* orthorhombic RbTiF4 (#63): r2SCAN+U energy of formation -3.54 eV/atom
* Cr2S3 (R3): DFT-r2SCAN largest atomic moment 2.67 μB, magnetisation 0.00 T, lead of parallel spins over the best other order -82 meV per magnetic atom; vs expt.: Cr2S3 (β, R-3): ordered moment = 1.72 μB (for Cr, 4.2 K, Cr I site)
* tetragonal Tl3SI (#129): rev-vdW-DF2 volume 36.0 Å³/atom
* L12 TiPt3: DFT-PBE volume 15.4 Å³/atom; vs expt.: volume = 14.80 Å³/atom (diffraction)
* Li2TiF6 (P42/mnm): DFT-PBE energy of formation -3.25 eV/atom
* rhombohedral UNbN2 (#166): DFT-r2SCAN density 11.95 g/cm³, energy above competing phases 80 meV/atom, cohesive energy 6.80 eV/atom, states at Fermi level 0.46 per eV per atom
* rhombohedral Zr6SiI12 (#148): r2SCAN+rVV10 calculated band gap 0.10 eV
* orthorhombic HfTi2N3Cl3 (#41): r2SCAN+rVV10 calculated band gap 1.20 eV
* MgInGaTe4 (I-4): r2SCAN+rVV10 density 5.03 g/cm³, energy above competing phases 6 meV/atom, cohesive energy 3.09 eV/atom
* orthorhombic LaMnAl (#74): DFT-r2SCAN net moment 0.00 μB/atom
* rhombohedral Th2TeI2 (#166): r2SCAN+rVV10 energy of formation -1.20 eV/atom
* monoclinic Mg2BN2Cl (#15): DFT-r2SCAN energy of formation -1.38 eV/atom
* trigonal Cr2UO6 (#162): r2SCAN+rVV10 energy of formation -2.86 eV/atom
* CoPSe (Pca21): r2SCAN+rVV10 energy of formation -0.49 eV/atom
* triclinic Li3Co2(PO4)(P2O7) (#1), element: Co: PBEsol+U+V (U and V by linear response) largest moment of an atom by PBEsol+U+V 2.66 μB
* chalcopyrite TlAgSe2 (#122): PBE0 net moment 0.00 μB/atom